DFT results

With r2SCAN+D3(BJ), we obtain for a neutral S vacancy (Vac_S) (next to 2 Nb and 1 Sn) in monoclinic SnNbVS₆ in Cm (27-atom cell, from the pure elements) (remark: doubtful: it includes the strain energy of another functional's geometry) a defect formation energy of 1.78 eV. Calculations on a sheet of GeP with PBE yield an E_vac − E_CBM of 4.06 eV. Calculations on a (112̄0)-oriented surface of rhombohedral Si₂CGe in R3m (10.1 Å film) with r²SCAN (remark: doubtful: the cells may differ in a second way, such as a distortion that only some of them made, so their differences needn't come from the stated change) yield an electronic DOS g(EF) of 0.190 states/eV per atom. With PET-OMat-S (machine-learned potential), we obtain for rhombohedral MgAl₂N₂ in R3̄m a V/N of 11.4 A^3/atom. With PBE, we obtain for a substitutional Nb impurity at the Zr site (Nb_Zr) in rhombohedral HfZrCN in R3m (1 in 7) an a-axis lattice constant of 3.260 Å, a c-axis lattice parameter of 16.01 Å, an avg. dopant–NN distance (6 neighbors) of 2.301 Å and a lattice volume change on a per-atom basis of -0.933 %. Calculations on neutral Si on the Co site (Si_Co) in monoclinic CoNiSi₄ in C2/m (36-atom cell) with PBE yield a density of states within about 0.4 eV of the Fermi energy of 0.281 states/eV per atom. With r2SCAN+D3(BJ), we obtain for monoclinic Hf₂ZrS₂Se₄ in Cm an a-axis lattice constant of 6.454 Å, a b-axis lattice constant of 11.18 Å and a c-axis lattice parameter of 6.148 Å. With r²SCAN, we obtain for Co2PdNi in Pmmm a density of states within about 0.2 eV of the Fermi energy of 0.833 states/eV per atom, a mean Fermi speed of 3.370 10⁵ m/s, a spin polarization near EF of -70.05 % and a largest atomic spin magnetic moment of 2.000 Bohr magnetons. Calculations on L12 AuCu₃ in Pm3̄m with rSCAN (remark: doubtful) yield a mean Fermi speed of 8.815 10⁵ m/s. With r²SCAN, we obtain for the (001) surface of rock-salt HfN in Fm-3m (11.2 Å film) a density of states within about 0.2 eV of the Fermi energy of 0.297 states/eV per atom. In the lab, PbTe (Fm-3m) shows a volume of 33.36 Å³/atom (120 K, diffraction). Calculations on rock-salt PbTe with LDA yield a V/N of 32.1 A^3/atom. When undoped SiC (4H, P63mc) is measured, the band gap is 3.26 eV (indirect). With PBEsol+D3, we obtain for a neutral Si interstitial in 4H-SiC in P63mc (32-atom cell) a calculated maximum gap around the Fermi energy of 0.260 eV and a calculated E_LUMO − E_HOMO of 0.000 eV.